{"compound": "potassium", "space_group": "#229", "method": "optB88-vdW", "average DOS within approximately ±0.2 eV of the Fermi level [states/eV per atom]": 0.670, "average band velocity magnitude at EF [10⁵ m/s]": 8.716, "GH [GPa]": 2.57, "modulus of elasticity (Hill average) [GPa]": 6.86, "single-crystal elastic constant C11 [GPa]": 8.88, "single-crystal elastic constant C12 [GPa]": 5.79, "observed": "shear modulus 1.3 GPa (bcc), Young's modulus 3.6 GPa (bcc), C11 3.7 GPa (300 K), C12 3.15 GPa (single crystal)"}
{"compound": "IrRhNiAl3", "space_group": "#99", "method": "BLYP", "average DOS within approximately ±0.2 eV of the Fermi level [states/eV per atom]": 0.424}